Simulation summary

| crystal | space group | case | method | remark | result | expt. |
|---|---|---|---|---|---|---|
| CeMn4Cu3O12 | Im-3 | Li substituting for Cu, 1 in 6 | PBEsol | - | substitutional energy -2.8 eV | - |
| Ba2BiTaO6 | R-3 | Pd substituting for Ta, 1 in 4 | HSE06 | doubtful | theoretical widest band gap in the vicinity of the Fermi level 0.472 eV | Ba2BiTaO6 (R-3): band gap = 3.2 eV (film, 40 nm, optical absorption) |
| magnesium cadmium mercury telluride Mg₃Cd₂HgTe₆ | Cm | neutral tellurium vacancy (site 6 of 6), relative to the pure elements, supercell of 36 atoms | PET-OMAD-S+D3(BJ) (machine-learned potential) | - | formation energy 2.9 eV | - |
| Ta4NbN5 | Cm | V substituting for Ta (site 3 of 4), 1 in 12 | r²SCAN+SOC | - | substitutional energy 0.2 eV | - |
| barium magnesium aluminum arsenide Ba₂MgAl₂As₄ | C2/m | (0 1 0) face, 8.1 Å thin film | HSE12 | doubtful: it includes the strain energy of another functional's geometry | surface energy γ 0.8 J m⁻² | - |
| Fe2P2O7 | C2/m | Si substituting for P, 1 in 6 | optB86b-vdW | doubtful: the cells may differ in a second way, such as a distortion that only some of them made, so their differences needn't come from the stated change | theoretical widest band gap in the vicinity of the Fermi level 0.569 eV; theoretical energy separation between the highest filled and lowest empty states 0.000 eV | - |
| AgIn₂Sn₂ intermetallic | I4mm | neutral indium antisite on the silver site, relative to the pure elements, supercell of 25 atoms | r²SCAN | - | formation energy 0.2 eV | - |
| Mg₄In₅Ga intermetallic | P4/mmm | (1 1 0) face, 9.1 Å thin film | r²SCAN | - | surface energy γ 0.6 J m⁻² | - |